Ag16Ga8B8SeS31 (P1) was studied in r2SCANh, where its volume per atom equals 18.8 Å^3/atom.
Within r²SCAN, perovskite cupric selenite is found to have a volume per atom of 11.8 Å^3/atom. In experiments on CuSeO3 (P-1), the volume is 13.20 Å³/atom (diffraction).
ScZr4S8 (R-3m) was studied in r²SCAN, where its volume per atom equals 21.4 Å^3/atom.
Within r²SCAN, ZrNi4P2 (P42/mnm) is found to have a volume per atom of 12.0 Å^3/atom.
Within r2SCAN+rVV10, Cs2NaSbCl6 double perovskite is found to have a volume per atom of 30.4 Å^3/atom.
Within r²SCAN, Al2SiS (I-42d) is found to have a volume per atom of 21.6 Å^3/atom.
Within r²SCAN, U3Ni3Sn4 (I-43d) is found to have a volume per atom of 21.0 Å^3/atom. In the lab, it shows a volume of 20.44 Å³/atom (diffraction).
Within r²SCAN, Hf4Co4Ge7 (I4/mmm) is found to have a volume per atom of 14.8 Å^3/atom.